Simulation summary

MACE-MPA-0 (machine-learned potential) gives Co3Rh (space group R-3m) a lowest optical phonon at the zone centre (negative if imaginary) of 88.91 cm⁻¹. RPBE gives rhombohedral BiAlO₃ (space group R3c) a mean electron mass of 0.42 electron masses. PBEsol predicts that SrPbSiGeO6 (space group Pmmm) (+3% biaxial strain in the (001) plane, other dimensions held) has a mean distance to the nearest neighbour of 2.032 Å, a shortest distance from O to its first shell of neighbours of 1.839 Å and a longest distance from O to its first shell of neighbours of 1.961 Å. revTPSS gives cubic perovskite PbHfO₃ a volume of 14.1 Å³ per atom. Experiment gives PbHfO3 (Pbam) a volume of 14.10 Å³/atom (100 K, diffraction). PBE predicts that orthorhombic ordered Zr₀.₅Ti₀.₅Si (space group Pmmm) (external pressure of 12 GPa) has a longest distance from Si to its first shell of neighbours of 2.845 Å and a change in volume of -8.437 %. PBE predicts that rhombohedral LaSc₂In₂N₅ (space group R3m) has a mean electron mass of 0.66 electron masses. PBEsol predicts that orthorhombic Ta₆VC₇ (space group Immm) has a density of states within about 0.4 eV of the Fermi level of 0.374 states/eV per atom. PBEsol gives a sheet of FeGa2S4 (+0.75% biaxial strain in its plane) a mean distance to the nearest neighbour of 2.294 Å, a height between the outermost atoms of 9.065 Å, a shortest distance from S to its first shell of neighbours of 2.232 Å and a longest distance from S to its first shell of neighbours of 2.440 Å. PBE+D3(BJ) gives monoclinic ZrPtS₄ (space group P2/m) (-1% (100) biaxial strain) a longest distance from S to its first shell of neighbours of 2.546 Å and a strain normal to the (100) plane of 0.836 %. MACE-MPA-0 (machine-learned potential) predicts that rhombohedral ordered InAl₀.₅Ga₀.₅O₃ (space group R3) (external pressure of 3 GPa) has a volume of 10.8 Å³ per atom. MACE-MPA-0 (machine-learned potential) gives HfNbTi2Si4 (space group Pmmm) a volume of 15.7 Å³ per atom. PBEsol predicts that an atomically thin sheet of WReS₄ has a lattice constant a of 3.096 Å, a lattice constant b of 5.455 Å, a mean distance to the nearest neighbour of 2.382 Å, a height between the outermost atoms of 3.294 Å, a shortest distance from W to its first shell of neighbours of 2.395 Å and a longest distance from W to its first shell of neighbours of 2.440 Å.